Calculated properties

Fe3CoPt3Ni5 (space group Pmmm), +0.75% shear strain between [001] and [100] by DFT-PBEsol => D(E) averaged from about 0.4 eV below to about 0.4 eV above E$_F$ 0.894 states/eV per atom, spin polarisation near the Fermi level -49.32 %, maximum spin magnetic moment on a single atom 2.968 μ_B, E$_{strain}$ 0.317 meV per atom, shear stress 1.117 GPa
ordered Ge$_{0.25}$Si$_{0.75}$ (space group P-6m2), +1.5% biaxial strain in the (11-20) plane, other dimensions held by DFT-PBEsol => E$_{strain}$ 6.219 meV per atom, avg. in-plane stress (+ = tension) 3.127 GPa
Mg3Zn2CdS3Se3 (space group P31m), +2.4% uniaxial strain along [0001], other dimensions held by PBEsol+U => reciprocal of the direction-averaged inverse hole effective mass 0.358 mₑ
rutile SnO2 (space group P42/mnm), -1% biaxial strain in the (001) plane by SevenNet-l3i5 (machine-learned potential) => average volume per atom 12 Å^3/atom [observed: unstrained SnO2 (P42/mnm): volume 11.92 Å³/atom (diffraction)]
α-GeTe (space group R3m), -1.6% biaxial strain in the (0001) plane by PET-MAD-S 1.6 (machine-learned potential) => average volume per atom 28 Å^3/atom [observed: unstrained GeTe (Fm-3m): volume 27.16 Å³/atom (diffraction)]
zincite (ZnO), +1.8% shear strain between [0001] and [11-20] by DFT-PBEsol => theoretical minimum direct band gap 0.689 eV [observed: unstrained ZnO (wurtzite, P63mc): band gap 3.37 eV]
Pt$_3$TaSe$_8$ (space group P2/m) by DFT-r2SCAN => theoretical band-gap energy 0.0 eV
MoLaP$_3$ (space group Ama2), at 4 GPa by DFT-PBEsol => average volume per atom 18 Å^3/atom
ordered Ga$_{0.5}$Al$_{0.5}$N (space group Pmn2$_1$) by DFT-r2SCAN => average volume per atom 11 Å^3/atom
Ca$_3$SiO (space group Imma) by DFT-r2SCAN => lattice constant a 6.636 Å, cell length b 9.387 Å, lattice constant c 6.658 Å, crystal density 2.631 g/cc, average nearest-neighbor distance 2.505 Å [observed: a = 6.67, b = 9.43, c = 6.67 Å (powder X-ray diffraction, on the paper's own axes)]
TaFeBa$_2$O$_6$ (space group P4/mmm), spins alternating (110) planes by DFT-PBE => maximum spin magnetic moment on a single atom 3.787 μ_B, E − E$_{FM}$ (reference started ferromagnetic) -81.84 meV per Fe atom
TiNbCl6 (space group Fm-3m), at 4 GPa by DFT-PBEsol => average volume per atom 25 Å^3/atom
BAlPSb (space group Pmm2) by PET-OMat-S (machine-learned potential) => E$_{form}$ 0.1 eV atom⁻¹
Nb2Ti3N5 (space group Immm) by PET-OMat-S (machine-learned potential) => E$_{form}$ -1.4 eV atom⁻¹
PbSi$_3$Ge$_4$ (space group Pm) by DFT-PBE => E$_{form}$ 0.2 eV atom⁻¹
ScLiS$_2$ (space group R-3m) by DFT-PBEsol => ε(0) 20
SiC$_2$ (space group P-3m1), +1% biaxial strain in the (0001) plane by DFT-PBEsol => average volume per atom 9 Å^3/atom
YScO3 (space group P2/m), -0.5% biaxial strain in the (001) plane by DFT (LDA) => reciprocal of the direction-averaged inverse hole effective mass 0.871 mₑ
Al$_2$InSc$_2$N$_5$ (space group I4/mmm), -2% uniaxial strain along [001] by DFT-PBEsol => theoretical minimum direct band gap 0.708 eV
TaNbSSe3 (space group P3m1), +3% biaxial strain in the (0001) plane by DFT (LDA) (remark: doubtful) => D(E) averaged from about 0.4 eV below to about 0.4 eV above E$_F$ 0.704 states/eV per atom
orthorhombic CoHSe₂ (space group Cmcm) by HSEsol => theoretical band-gap energy 0.0 eV
InAlS3 (space group R3c), +2% biaxial strain in the (0001) plane, other dimensions held by PBE0@PBE => theoretical band-gap energy 3.0 eV
InSc$_2$YN$_4$ (space group I-4m2), +1.6% uniaxial strain along [110] by DFT-PBEsol => ⟨ε$_⊥$⟩ -0.345 %
Ti3W3Al2C4 (space group P3m1) by PET-OMat-S (machine-learned potential) (remark: without LO-TO splitting) => highest Γ-point phonon frequency 672 1/cm
defect chalcopyrite Ga$_2$CdTe$_4$ (space group I-4) by DFT-PBE (remark: without LO-TO splitting) => highest Γ-point phonon frequency 202 1/cm [observed: highest zone-centre phonon 234 cm⁻¹ (Raman scattering)]
PtSi (space group Pm-3m) by PET-OMat-S (machine-learned potential) => E$_{form}$ -0.2 eV atom⁻¹ [observed: PtSi (Pnma): formation enthalpy -120 kJ/mol, or -0.62 eV/atom (298.15 K)]
Ni$_3$O$_4$ (space group Fd-3m) by PET-OMat-S (machine-learned potential) => lowest zone-centre optic mode frequency (negative when imaginary) 101.0 1/cm
ordered Sn$_{1.5}$Ge$_{1.5}$N$_4$ (space group R-3m) by DFT-PBE => bulk modulus B 177 GPa
TaNb$_2$TiSi$_4$ (space group Pmm2) by DFT-PBEsol => D(E) averaged from about 0.2 eV below to about 0.2 eV above E$_F$ 0.463 states/eV per atom
SnPbO$_3$ (space group Amm2), +1.5% biaxial strain in the (010) plane by DFT (LDA) => lowest zone-centre optic mode frequency (negative when imaginary) -76.40 1/cm
epsilon-FeSi-type NiSi, +2% uniaxial strain along [001], other dimensions held by DFT-PBEsol => average nearest-neighbor distance 2.356 Å, shortest bond length from Si to its first coordination sphere 2.356 Å, distance from silicon to the furthest atom in its first coordination sphere 2.455 Å
Al$_2$GaAsSb$_2$ (space group Imm2), at 4.5 GPa by MACE-MPA-0 (machine-learned potential) => average volume per atom 26 Å^3/atom